Computed values

With PET-OMAD-S (machine-learned potential), we obtain for tetragonal In$_2$PAs in P$\bar{4}$m2, No. 115 a lowest zone-center optical phonon frequency (negative if imaginary) of 58.41 1/cm. With GGA-PBEsol, we obtain for AlNi2Cu2 in R-3m a crystallographic density D$_x$ of 7.860 g/cm3, a mean nearest-neighbour distance of 2.462 Å, a unit-cell parameter a of 2.590 Å, a c-axis length of 29.62 Å and an average distance from the Al site to its 12 nearest neighbors of 2.513 Å. Calculations on a 2D sheet of As$_2$Sb$_2$SeTe$_5$ with PET-OMAD-S (machine-learned potential) yield a ΔH$_f$ of -0.04 eV/atom. With GGA-PBEsol, we obtain for orthorhombic InAlAsSb in Pmm2, No. 25 (uniaxially strained by +2.4% along [001]) a distance from indium to the furthest atom in its first coordination sphere of 2.784 Å and an average transverse strain of -0.795 %. Calculations on monoclinic MgHgB4C4 in P2/m with GGA-PBE yield an average volume per atom of 12.6 A^3/atom. Calculations on hexagonal In$_2$SeS in P$\bar{6}$m2, No. 187 with PBE+D3(BJ) yield a bulk elastic modulus of 29 GPa. Calculations on monoclinic Ga$_3$AlSbAs$_3$ in Pm, No. 6 with GGA-PBEsol (remark: doubtful: the gap is so narrow that the bands may be inverted) yield a hole effective mass m$_h$* harmonically averaged over directions of 0.068 m_e. Calculations on orthorhombic Hf$_2$ZrTiN$_4$ in Cmmm, No. 65 with WC yield a density of states within about 0.2 eV of the Fermi energy of 0.351 states/eV per atom. Calculations on orthorhombic Hf$_2$TiSiO$_8$ in Cmm2, No. 35 ((100) plane strained biaxially by +2%, remaining dimensions unchanged) with GGA-PBE (remark: doubtful) yield a strain-induced change in total energy of 15.25 meV atom⁻¹. As measured, NiGe (Pnma) has a volume of 13.40 Å³/atom (diffraction). Calculations on orthorhombic NiGe in Pnma, No. 62 with DFT-LDA yield an average volume per atom of 12.7 A^3/atom. With GLLB-SC, we obtain for defect chalcopyrite HgGa2Se4 in I-4 an electron effective mass m* of 0.14 m_e. Calculations on tetragonal Mn$_2$GaAl$_2$Ge in P4mm, No. 99 (ε$_{biax}$ = +0.8% in the (001) plane) with DFT-LDA yield a theoretical energy gap of 0.00 eV. Calculations on orthorhombic Cu$_6$SnSb in Pmm2, No. 25 (uniaxially strained by +3% along [001]) with PBE+D3 yield a density of states within about 0.2 eV of the Fermi energy of 0.216 states/eV per atom and a uniaxial normal stress (compression negative) of 2.510 GPa. With GGA-PBEsol, we obtain for monoclinic InGaScAlO$_6$ in Cm, No. 8 ((001) plane strained biaxially by +1.5%, remaining dimensions unchanged) a theoretical lowest direct bandgap of 2.366 eV. Calculations on monoclinic GaAl$_4$P$_5$ in Cm, No. 8 with GGA-PBEsol (remark: doubtful) yield an electron effective mass m* of 0.33 m_e. Calculations on In2GaP3 in I-4m2 (on the lattice of In2GaAs3) with DFT-LDA yield an elastic constant C$_{33}$ of 80.08 GPa, an elastic constant C$_{44}$ of 44.17 GPa, a polycrystalline Poisson's ratio ν (Hill average) of 0.179, an isotropic aggregate V$_P$ of 4.655 km/s, a transverse sound velocity v$_t$ of the polycrystalline aggregate of 2.910 km/s and a Debye temperature from elastic constants of 323.7 K. Calculations on rhombohedral Pb$_3$Zn$_2$S$_3$Se$_2$ in R3m, No. 160 (with the lattice vectors of Cd$_3$Zn$_2$S$_3$Se$_2$) with revTPSS (remark: doubtful: a control may not isolate what it is meant to, or may not be quite as described) yield an electron effective mass m* of 0.54 m_e. With PET-OMat-S (machine-learned potential), we obtain for rhombohedral RhCo$_4$ in R$\bar{3}$m, No. 166 (uniaxially strained by +0.5% along [0001]) an average volume per atom of 11.7 A^3/atom. Calculations on a sheet of MoS2 (on the lattice of MoSe2) with HSE yield an ionisation energy of 6.13 eV. With GGA-PBE, we obtain for rhombohedral GaAl$_4$PAs$_4$ in R3m, No. 160 ((0001) plane strained biaxially by +2%, remaining dimensions unchanged) a theoretical energy gap of 1.01 eV. When Fe (bct, I4/mmm) is measured, the saturation moment per atom is 2.2 μB (40 K, 0.8 nm film on MgO(001), Au capped, polarised neutron reflection). Calculations on tetragonal Fe in I4/mmm, No. 139 with DFT-LDA yield a net magnetic moment μ of 0.00 μB/atom. With PBE+D3(BJ)+SOC, we obtain for tetragonal Pb$_3$CGe$_2$ in I$\bar{4}$m2, No. 119 a density of states within about 0.2 eV of the Fermi energy of 0.242 states/eV per atom. Calculations on Ag6AlBi in Pmm2 (+0.75% uniaxial strain along [010]) with GGA-PBE yield a distance from aluminum to the furthest atom in its first coordination sphere of 3.293 Å. Calculations on a 2D sheet of BiSb$_3$Se$_3$Te$_3$ (biaxially strained in plane by +2.4%) with GGA-PBE (remark: doubtful) yield an ionisation energy of 5.07 eV.